MgY2NiCu (space group Cmmm)
functional: DFT-PBE
average volume per atom: 21.1 A^3/atom

Sc6InGa2N9 (space group P-31m)
functional: PET-OMat-S+D3(BJ) (machine-learned potential)
average volume per atom: 11.0 A^3/atom

ordered Ba0.5Sr0.5TiO3 (space group P4/mmm)
functional: DFT-PBE
average volume per atom: 12.6 A^3/atom

ZrSnSe2Te2 (space group P2/m)
functional: DFT (LDA)
average volume per atom: 28.2 A^3/atom

spinel ZnRh2O4
functional: DFT-PBEsol
average volume per atom: 11.0 A^3/atom
expt.: volume 11.12 Å³/atom (diffraction)

Rh
functional: SevenNet-l3i5 (machine-learned potential)
average volume per atom: 14.2 A^3/atom
expt.: volume 13.75 Å³/atom (diffraction)

Ba3Zn3As2TeO14 (space group P321)
functional: MACE-MPA-0 (machine-learned potential)
average volume per atom: 15.7 A^3/atom

W2MoGeSi5 (space group Cm)
functional: DFT-r2SCAN
average volume per atom: 13.7 A^3/atom

BaZnO2 (space group P3_121)
functional: MACE-MPA-0 (machine-learned potential)
average volume per atom: 17.6 A^3/atom
expt.: volume 16.84 Å³/atom (diffraction)

BaCaTi2O6 (space group P4/mmm)
functional: rigid-ion Morse (force field)
average volume per atom: 12.1 A^3/atom

ordered Mg0.6Zn0.4O (space group C2/m)
functional: rigid-ion Morse (force field)
average volume per atom: 9.3 A^3/atom

ordered HgS0.2Te0.8 (space group Imm2)
functional: Stillinger-Weber (force field)
average volume per atom: 31.7 A^3/atom

CuAu-ordered Ga0.5Al0.5As (space group P-4m2)
functional: DFT-r2SCAN
average volume per atom: 22.8 A^3/atom

ordered Sr0.5Ca0.5Ni2As2 (space group C2/m)
functional: DFT-PBEsol
average volume per atom: 16.6 A^3/atom

HfO2 (space group P42/nmc)
functional: SevenNet-l3i5+D3(BJ) (machine-learned potential)
average volume per atom: 11.0 A^3/atom
expt.: HfO2 (P21/c): volume 11.53 Å³/atom (diffraction)

InGa2SbAs2 (space group C2)
functional: DFT-r2SCAN
average volume per atom: 26.6 A^3/atom

TaSTe (space group I-4m2)
functional: PET-OMAD-S (machine-learned potential)
remark: doubtful
average volume per atom: 23.5 A^3/atom

AgB (space group P6_3/mmc)
functional: SevenNet-0 (machine-learned potential)
average volume per atom: 12.8 A^3/atom

Bi3SbSe2Te4 (space group Pm)
functional: PBE+D3(BJ)
average volume per atom: 31.3 A^3/atom

half-Heusler NiMnSb
functional: DFT-PBE
average volume per atom: 17.1 A^3/atom
expt.: volume 17.35 Å³/atom (diffraction)

In3Ga2Sb5 (space group C2)
functional: SevenNet-l3i5 (machine-learned potential)
average volume per atom: 33.7 A^3/atom

ordered Al0.375In0.125Ga0.5As (space group P3m1)
functional: PET-MAD-S 1.6 (machine-learned potential)
average volume per atom: 23.5 A^3/atom

MgCoTi2O6 (space group R3)
functional: PET-OMat-S (machine-learned potential)
average volume per atom: 10.6 A^3/atom

3R-MoSSe
functional: PET-OMat-S+D3(BJ) (machine-learned potential)
average volume per atom: 18.5 A^3/atom